1. chalcopyrite MgSiP₂: r2SCANh formation energy from the elements -0.54 eV atom⁻¹
2. Sn₃Ni₂La₃ (Cmcm): r²SCAN formation energy from the elements -0.70 eV atom⁻¹
3. Sr₂Tl₂O₅ (Cmc2₁): r²SCAN formation energy from the elements -1.83 eV atom⁻¹
4. KSbO₃ (R3̄): r2SCAN+rVV10 formation energy from the elements -1.83 eV atom⁻¹
5. MoAlB MAB phase (Cmcm): PBEsol formation energy from the elements -0.48 eV atom⁻¹ [measured: formation enthalpy -132 kJ/mol (layered orthorhombic MoAlB, ceramic, 298 K, thermal analysis and calorimetry with literature data for MoB and Al)]
6. K3MoF6 (Fm-3m): r2SCAN+U formation energy from the elements -2.95 eV atom⁻¹
7. HgGd₂O₄ (P3̄m1): HSE06 formation energy from the elements -2.66 eV atom⁻¹
8. Cu2Al6O5(BO3)4 (Cm): r²SCAN formation energy from the elements -2.71 eV atom⁻¹
9. ZnHg₂S₃ (Cmc2₁): r²SCAN formation energy from the elements -0.46 eV atom⁻¹
10. K2NiF4-type RuSr₂O₄: r²SCAN formation energy from the elements -2.35 eV atom⁻¹
11. Al₂InP₃ (Imm2): r²SCAN formation energy from the elements -0.62 eV atom⁻¹
12. AlZn₂O₂N (Cmc2₁): r²SCAN formation energy from the elements -1.69 eV atom⁻¹
13. ZnPd₃Eu₃As₄ (Pmmm): r²SCAN formation energy from the elements -0.97 eV atom⁻¹
14. Zr3As2 (Pnma): r²SCAN formation energy from the elements -1.20 eV atom⁻¹
15. Hf2ZrN4 (Pnma): HSE06 formation energy from the elements -1.72 eV atom⁻¹
16. NbTaC₂ (R3̄m): r²SCAN formation energy from the elements -0.67 eV atom⁻¹